Calculations on TiMg (R-3m, no. 166) with PBEsol yield a volume per atom of 18.6 Å³/atom.
With PBEsol, we obtain for Pb2TiSnO6 (Fm-3m) a volume per atom of 12.8 Å³/atom.
Calculations on InBAlN₃ (P2₁, no. 4) (uniaxial [010] strain of -2.4%) with MACE-MPA-0 (machine-learned potential) yield a volume per atom of 10.0 Å³/atom.
Calculations on LuHf₂Zr (Pmm2, no. 25) with r2SCAN yield a volume per atom of 23.8 Å³/atom.
With PET-OMat-S+D3(BJ) (machine-learned potential), we obtain for Cu₂HgSiTe₄ (Aem2, no. 39) a volume per atom of 27.5 Å³/atom.
With PET-MAD-S 1.6 (machine-learned potential), we obtain for Ta₃Nb₃AsP₅ (Cm, no. 8) (uniaxial [001] strain of -3.6%) a volume per atom of 15.9 Å³/atom.
Calculations on Pb₂CGe (P3m1, no. 156) with PBEsol yield a volume per atom of 24.5 Å³/atom.
With PBE, we obtain for FeCo₃PtNi₃ (P-4m2, no. 115) a volume per atom of 11.7 Å³/atom.
In the lab, unstrained ZnS (16-layer polytype, P63mc) shows a volume of 19.78 Å³/atom (diffraction). With PET-OMat-S (machine-learned potential), we obtain for ZnS (P63mc) (+2% biaxial strain in the (0001) plane) a volume per atom of 20.8 Å³/atom.
When Hf3N4 (I-43d) is measured, the volume is 10.75 Å³/atom (diffraction). Calculations on c-trihafnium tetranitride with PET-OMat-S (machine-learned potential) yield a volume per atom of 10.8 Å³/atom.
Calculations on KLiTa2O6 (R32) with PBEsol yield a volume per atom of 12.0 Å³/atom.
With LDA, we obtain for NbSSe (P63mc) a volume per atom of 19.8 Å³/atom.
In experiments on InRh (Pm-3m), the volume is 16.32 Å³/atom (diffraction). Calculations on CsCl-type InRh (Pm-3m, no. 221) with PBE yield a volume per atom of 17.2 Å³/atom.
With PBE, we obtain for Sc5InN6 (Cmmm) (+1% biaxial strain in the (100) plane) a volume per atom of 12.0 Å³/atom.
Experiment gives GaAs (F-43m) a volume of 22.59 Å³/atom (diffraction). Calculations on gallium monoarsenide (GaAs) (P6₃/mmc, no. 194) with r2SCAN yield a volume per atom of 19.2 Å³/atom.
With PBEsol, we obtain for MgInAlO₄ (R3m, no. 160) (at 4 GPa) a volume per atom of 10.9 Å³/atom.
With PBE, we obtain for calcium nitride chloride (Ca₂NCl) (P-3m1, no. 164) a volume per atom of 19.5 Å³/atom.
Calculations on In₂GaAlO₆ (Cm, no. 8) with WC yield a volume per atom of 11.7 Å³/atom.
Calculations on Al₃P₂As (Imm2, no. 44) ((001) in-plane biaxial strain of +0.8%) with PBE yield a volume per atom of 21.9 Å³/atom.
Measurements on CaO (Fm-3m) find a volume of 13.92 Å³/atom (300 K, diffraction). Calculations on rock-salt burnt lime with PBEsol yield a volume per atom of 13.5 Å³/atom.
With LDA, we obtain for Cs₂MgH₂F₂ (I4/mmm, no. 139) (uniaxial [001] strain of -1.5%) a volume per atom of 17.5 Å³/atom.
With revPBE, we obtain for IrCu₂Al₃ (Fmm2, no. 42) (at 3 GPa) a volume per atom of 14.0 Å³/atom.
With PBEsol, we obtain for Pb₂YNbO₆ (Fm-3m, no. 225) a volume per atom of 14.4 Å³/atom.
Calculations on InB₅N₆ (P-62m, no. 189) (at 2 GPa) with GFN1-xTB (tight binding) yield a volume per atom of 9.9 Å³/atom.